When Bi1 Po1 Se2 Y1 [P63mc] is calculated with optB86b-vdW, the magnetic moment is 0.00 μ_B/atom.

We ran GGA-PBE on Rh2O3(II)-type Al2O3 and found that its density is 3.95 g/cm³, its ΔE vs. competing phases is 93 meV/atom and its cohesive energy per atom is 6.13 eV per atom. In the lab, Al2O3 (hexagonal, R-3c) shows a density of 4 g/cm³. In the lab, Al2O3 (phase not stated) shows a cohesive energy of 3077 kJ/mol (298 K, atomisation enthalpy at 25 C, from thermochemical cycle).

When I5 Lu4 Na1 O4 [Pm] is calculated with GGA-PBE, the magnetic moment is 0.00 μ_B/atom.

When AlRhTe [P-3m1] (no spin) is calculated with r2SCAN+rVV10, the cell volume per atom is 22.5 A^3/atom.

When Cl7 Mn1 W1 [P42/mmc] is calculated with r2SCAN+rVV10, the magnetic moment is 0.00 μ_B/atom.

When KBeP [P-6m2] is calculated with HSE06 hybrid DFT, the theoretical bandgap energy is 1.88 eV.

When NCl3 [Cmc21] is calculated with HSE06+D3, the theoretical bandgap energy is 3.23 eV.

We ran r2SCAN meta-GGA on Cs2AgCuO2 [Imm2] and found that its density is 5.04 g/cm³ and its cohesive energy per atom is 3.27 eV per atom.

We ran r2SCAN meta-GGA on Cu1 Hg1 Zr2 [Fm-3m] and found that its cell volume per atom is 19.6 A^3/atom.

We ran GGA-PBE on Cd2 Sm1 [Fd-3m] (remark: 4f moments left out) and found that its magnetic moment is 0.00 μ_B/atom.

When CeScSi-type GdTiGe is calculated with GGA-PBE, the magnetic moment is 2.92 μ_B/atom. Experiment gives it a saturation moment per atom of 2.333 μB (polycrystal, 10 K, saturation magnetisation).

We ran r2SCAN+U on F12 Fe3 K4 [R-3m] and found that its E_f is -2.87 eV per atom.